DFT results

## La2ZnSiO6 (P4/mmm)
PBEsol results
volumetric mass density: 6.957 g/cm3
average nearest-neighbor distance ⟨dNN⟩: 1.987 Å
unit cell dimension a: 3.819 Å
lattice parameter c: 7.649 Å
Si-site bond length averaged over the 6 nearest neighbours: 1.835 Å

## pyrite-type platinum diphosphide, under biaxial strain of +1.5% in the (001) plane
HSE06@PBE results
remark: doubtful: the step to a band edge, which was taken from another method's bands, may not hold here
calculated bandgap: 1.58 eV

## FeCoPtNi (Pmmm, orthorhombic), uniaxial strain ε = -1.5% along [010]
PBEsol results
largest Pt–ligand distance in the first coordination shell: 2.585 Å
mean strain normal to the load axis: 0.585 %

## PdPtCo2O4 (C2/m, monoclinic), uniaxial strain ε = +2% along [001]
PBE results
remark: doubtful
strain energy: 3.193 meV atom⁻¹

## ZrSi3C2Ge2 (P3m1, trigonal), at 10 GPa
PBEsol results
change in cell volume: -6.565 %

## CdS (cadmium sulfide), 2D form
PET-OMat-S (machine-learned potential) results
average in-plane Young's modulus of the sheet: 59.03 N/m

## In2GaAl2P5 (Cm)
MACE-MPA-0 (machine-learned potential) results
remark: without LO-TO splitting
highest phonon wavenumber at q = 0 (without LO–TO splitting): 415 cm-1

## CaCoSi2O6 pyroxene, uniaxial strain ε = -2% along [010]
PBEsol results
unit cell dimension a: 9.943 Å
lattice constant b: 8.663 Å
lattice parameter c: 5.206 Å
volumetric mass density: 3.860 g/cm3
average nearest-neighbor distance ⟨dNN⟩: 1.735 Å
shortest Ca nearest-neighbour distance: 2.310 Å
experimental value: CaCoSi2O6 (C2/c): a = 9.806, b = 8.95, c = 5.243 Å (single crystal, single-crystal X-ray diffraction, on the paper's own axes)

## NaAg2SbS4 (I-42m), at 2 GPa
PET-OMAD-S (machine-learned potential) results
mean atomic volume: 23.3 Å³ per atom

## Ti4AlC2Bi (P-6m2, hexagonal), keeping the Ti4AlC2Sb lattice
PBEsol results
DOS within ~0.2 eV of EF: 0.418 states/eV per atom

## GaNbCGe (P3m1, trigonal)
MACE-MPA-0 (machine-learned potential) results
mean atomic volume: 17.0 Å³ per atom

## In2BSb3 (P-3m1, trigonal), under biaxial strain of -2% in the (11-20) plane
PET-OMAD-S (machine-learned potential) results
strain energy: 4.218 meV atom⁻¹
average in-plane normal stress (+ tensile, − compressive): -1.379 GPa

## Pr2Mn9B2C4 (P6/mmm, hexagonal)
PBE results
unit cell dimension a: 5.337 Å
lattice parameter c: 8.122 Å

## chalcopyrite lithium gallium telluride
PBEsol+D3 results
reciprocal of the direction-averaged inverse hole effective mass: 0.312 m_e

## Al3GaP4 (P-43m)
PBEsol results
electron effective mass m*: 0.62 m_e

## Sc3Y2Al3N8 (Cm)
r2SCAN results
Y-site bond length averaged over the 6 nearest neighbours: 2.347 Å

## Ga3P2As (P3m1, trigonal)
PBEsol+D3 results
electron effective mass m*: 0.09 m_e

## AgNaO (P4/nmm, tetragonal)
LDA results
mean atomic volume: 13.8 Å³ per atom
experimental value: AgNaO (I-4m2): volume = 17.37 Å³/atom (diffraction)

## anhydrite (calcium sulfate) (Cmcm, orthorhombic), under biaxial strain of +1% in the (100) plane
revPBE results
electron effective mass m*: 0.54 m_e

## zinc-blende indium phosphide
GW (G0W0 from PBE) results
calculated bandgap: 1.03 eV
experimental value: band gap = 1.3 eV (p-type)

## Ge9C (Imm2, orthorhombic)
PET-OMat-S (machine-learned potential) results
Hill shear modulus: 48.40 GPa
VRH Young's modulus: 116.4 GPa

## ordered W0.5Mo0.5Se0.25Te1.75 (Pm, monoclinic), under biaxial strain of +2% in the (001) plane
PBE+D3(BJ) results
mean atomic volume: 24.5 Å³ per atom

## InAuO (Cmme)
rSCAN results
remark: doubtful: it includes the strain energy of another functional's geometry
formation energy from the elements: -0.36 eV per atom

## ordered GaAs0.75Sb0.25 (Cm, monoclinic)
r2SCAN results
calculated smallest direct gap: 0.451 eV
experimental value: GaAs0.75Sb0.25 (alloy, F-43m): band gap = 1.08 eV (film, 300 K, photoemission)